Ga2 S1 Se2 (space group Imm2) was studied in PBEsol+D3, where its calculated smallest direct gap equals 1.268 eV.
magnesium molybdate (space group C2/c) was studied in r2SCAN+D3(BJ)-ATM, where its calculated smallest direct gap equals 3.347 eV. Experimentally, MgMoO4 (C2/m) has an optical gap of 4.97 eV (the energy at which the edge's Urbach tails converge, from 100 to 500 K, by optical absorption, on a single crystal).